formula & symmetry & lab value & functional & result \\
\hline
C15 ZrZn2 & Fd-3m & volume 16.86 Å³/atom (diffraction) & vdW-DF3-opt2 & cell volume per atom 16.4 Å³ per atom \\
NaAlGe & P4/nmm, No. 129 & volume 21.46 Å³/atom (diffraction) & r2SCAN+D4 & cell volume per atom 20.9 Å³ per atom \\
Re2C & P63/mmc & - & r2SCAN0 & isotropic shear modulus 315 GPa; polycrystalline Young's modulus E 771 GPa; isotropic Poisson's ratio 0.224; second-order elastic constant C$_{11}$ 841 GPa; second-order elastic constant C$_{12}$ 258 GPa; second-order elastic constant C$_{13}$ 228 GPa \\
ReCl3 & R-3m & cohesive energy 3.65 eV per atom (heats of formation) & r²SCAN & cohesive energy 3.74 eV atom⁻¹ \\